First-principles data

DFT-PBE run on alpha-quartz SiO2 [P3221], +1% biaxial strain in the (0001) plane finished: volume per atom = 13.7 Å³ per atom [experiment: unstrained SiO2 (P3221): volume = 12.55 Å³/atom (diffraction)]
PET-OMat-S (machine-learned potential) run on Al1 Ga1 N3 Y1 [#44], (001)-plane biaxial strain: +2.4% finished: volume per atom = 11.6 Å³ per atom
AM05 run on Cu1 Li1 O6 Pt2 [#155] (remark: doubtful) finished: volume per atom = 10.2 Å³ per atom
PET-OMAD-S (machine-learned potential) run on BaSnF6 [R-3] finished: volume per atom = 14.6 Å³ per atom
DFT-PBE run on BaSrRu2O6 [Amm2], +1% biaxial strain in the (010) plane finished: volume per atom = 13.3 Å³ per atom
r²SCAN+D3(BJ) run on 1T-TiSe2 [#164], (0001)-plane biaxial strain: +1% finished: volume per atom = 22.0 Å³ per atom [experiment: unstrained TiSe2 (P-3m1): volume = 21.80 Å³/atom (diffraction)]
SevenNet-0 (machine-learned potential) run on Co1 Mn1 Ni1 Pt1 [#47], (001)-plane biaxial strain: -1.5% finished: volume per atom = 12.3 Å³ per atom
GFN1-xTB (tight binding) run on B5 In1 N4 P2 [#38], at p = 4.5 GPa (remark: doubtful: it relaxed to a cell whose proportions differ from the given one's by over 8%) finished: volume per atom = 10.8 Å³ per atom
MACE-MPA-0 (machine-learned potential) run on Ge4 Ni2 Pd1 Ru1 [#6], (001)-plane biaxial strain: +0.5% finished: volume per atom = 14.9 Å³ per atom
DFT-PBE run on antifluorite Na2S, (001)-plane biaxial strain: +1% finished: volume per atom = 23.8 Å³ per atom [experiment: unstrained Na2S (Fm-3m): volume = 23.39 Å³/atom (diffraction)]
revPBE run on Au1 Sc1 Zn2 [#225] finished: volume per atom = 16.9 Å³ per atom
PET-OMAD-S (machine-learned potential) run on tetragonal BaTiO3, uniaxially strained by +0.5% along [001] finished: volume per atom = 12.8 Å³ per atom [experiment: unstrained BaTiO3 (P4mm): volume = 12.86 Å³/atom (diffraction)]
DFT-PBEsol run on ordered Cd0.5Zn0.5O [#26] finished: volume per atom = 13.9 Å³ per atom
DFT-r2SCAN run on In2CH2 [I-4m2] finished: volume per atom = 18.4 Å³ per atom
SevenNet-l3i5 (machine-learned potential) run on BaSrNb2O6 [P4/mmm] finished: volume per atom = 14.0 Å³ per atom
GFN1-xTB (tight binding) run on Ga1 P1 [#194] finished: volume per atom = 18.9 Å³ per atom [experiment: Ga1 P1 (F-43m): volume = 20.24 Å³/atom (diffraction)]
DFT-PBE run on In2ScAlO6 [P-6m2] finished: volume per atom = 12.3 Å³ per atom
SevenNet-0 (machine-learned potential) run on Cr1 Mo1 N4 W2 [#164], uniaxially strained by -2% along [0001] finished: volume per atom = 9.8 Å³ per atom
DFT-r2SCAN run on Si1 W1 [#65] finished: volume per atom = 14.3 Å³ per atom
DFT-PBEsol run on C1 Li1 [#142] finished: volume per atom = 11.5 Å³ per atom [experiment: C1 Li1 (Immm): volume = 11.99 Å³/atom (diffraction)]
DFT-PBEsol run on hcp Os, uniaxially strained by +2% along [11-20] finished: volume per atom = 14.1 Å³ per atom [experiment: unstrained Os (P63/mmc): volume = 13.99 Å³/atom (diffraction)]
DFT-r2SCAN run on Pb2HfTiO6 [I4mm] finished: volume per atom = 13.4 Å³ per atom
DFT-r2SCAN run on PtPd3Si4 [Pm], +3.6% biaxial strain in the (010) plane finished: volume per atom = 15.2 Å³ per atom
CHGNet 0.3.0 (machine-learned potential) run on tetragonal Pt2Si, uniaxially strained by +1.5% along [001] finished: volume per atom = 15.8 Å³ per atom [experiment: unstrained Pt2Si (I4/mmm): volume = 15.49 Å³/atom (diffraction)]